{"formula": "ScTi2N3", "sg": "P-3m1, trigonal", "xc": "PBEsol", "bulk modulus [GPa]": 270}
{"formula": "Cu2CdGeTe2S2", "sg": "C2, monoclinic", "xc": "r2SCAN+rVV10", "bulk modulus [GPa]": 66}
{"formula": "rock-salt HfN", "experimental value": "bulk modulus 306 GPa (rock salt)", "xc": "PBEsol", "bulk modulus [GPa]": 286}
{"formula": "Ag5Zn8", "sg": "I-43m", "xc": "r²SCAN", "bulk modulus [GPa]": 103}
{"formula": "Sc8ZrN6", "sg": "R-3, rhombohedral", "xc": "LDA", "bulk modulus [GPa]": 141}
{"formula": "HfZr7N8", "sg": "Fm-3m", "xc": "r²SCAN", "bulk modulus [GPa]": 266}
{"formula": "BaSc2O2", "sg": "I4/mmm, tetragonal", "xc": "r2SCAN+rVV10", "bulk modulus [GPa]": 40}
{"formula": "Ag16Hg8CoSn7Se8S24", "sg": "Cm", "xc": "r2SCAN+rVV10", "bulk modulus [GPa]": 51}
{"formula": "LuMgCrS4", "sg": "Imma, orthorhombic", "xc": "r2SCAN+rVV10", "bulk modulus [GPa]": 77}
{"formula": "Zr9O2N4", "sg": "P-3c1, trigonal", "xc": "r²SCAN", "bulk modulus [GPa]": 199}
{"formula": "LiHfGe", "sg": "P4/nmm, tetragonal", "xc": "r²SCAN", "bulk modulus [GPa]": 86}
{"formula": "Heusler Ni2MnGe", "sg": "Fm-3m", "xc": "r²SCAN", "bulk modulus [GPa]": 174}
{"formula": "ordered Hf0.8Zr0.2C", "sg": "I4/m, tetragonal", "xc": "PBEsol", "bulk modulus [GPa]": 247}
{"formula": "W31Ru", "sg": "Fm-3m, cubic", "xc": "r²SCAN", "bulk modulus [GPa]": 317}
{"formula": "RhSi31B16P16", "sg": "C2", "xc": "r²SCAN", "bulk modulus [GPa]": 126}
{"formula": "3R-CaSi2", "xc": "r²SCAN", "bulk modulus [GPa]": 67}
{"formula": "Ti3W13", "sg": "Pm-3m", "xc": "r²SCAN", "bulk modulus [GPa]": 277}
{"formula": "BaPdAs2", "sg": "Cmcm", "xc": "r²SCAN", "bulk modulus [GPa]": 71}
{"formula": "Fe7Al3", "sg": "P4/mmm", "xc": "r²SCAN", "bulk modulus [GPa]": 147}
{"formula": "LuMn2Ga2C", "sg": "P4/mmm", "xc": "r²SCAN", "bulk modulus [GPa]": 117}
{"formula": "RbBiO2", "sg": "C2/c, monoclinic", "xc": "r2SCAN+rVV10", "bulk modulus [GPa]": 32}
{"formula": "Mg2As2O7·2H2O", "sg": "P2_1/c, monoclinic", "xc": "r²SCAN", "bulk modulus [GPa]": 60}
{"formula": "Ba8Nb7VO28", "sg": "Cm", "xc": "r²SCAN", "bulk modulus [GPa]": 50}
{"formula": "HfWSi", "sg": "Pnma, orthorhombic", "xc": "r²SCAN", "bulk modulus [GPa]": 210}
{"formula": "HfGeSe", "sg": "P4/nmm, tetragonal", "xc": "r2SCAN+rVV10", "bulk modulus [GPa]": 121}
{"formula": "MgScAlO4", "sg": "P2_1/m, monoclinic", "experimental value": "MgScAlO4 (rhombohedral YbFe2O4-type layered, R-3m): bulk modulus 143 GPa (300 K, high-pressure synchrotron powder XRD)", "xc": "r2SCAN+rVV10", "bulk modulus [GPa]": 168}
{"formula": "double perovskite Sr2CoTeO6", "xc": "r²SCAN", "bulk modulus [GPa]": 141}
{"formula": "RbZnP", "sg": "P6_3/mmc, hexagonal", "xc": "r²SCAN", "bulk modulus [GPa]": 40}
{"formula": "Zr2PSe2", "sg": "P63mc", "xc": "r2SCAN+D4", "bulk modulus [GPa]": 44}
{"formula": "Ag2CdSiTe2Se2", "sg": "C2, monoclinic", "xc": "r²SCAN", "bulk modulus [GPa]": 46}
{"formula": "SrHg2O2Cl2", "sg": "P2_1/c, monoclinic", "xc": "r²SCAN", "bulk modulus [GPa]": 46}
{"formula": "Ni5SbTe2", "sg": "I4/mmm, tetragonal", "xc": "PBEsol", "bulk modulus [GPa]": 52}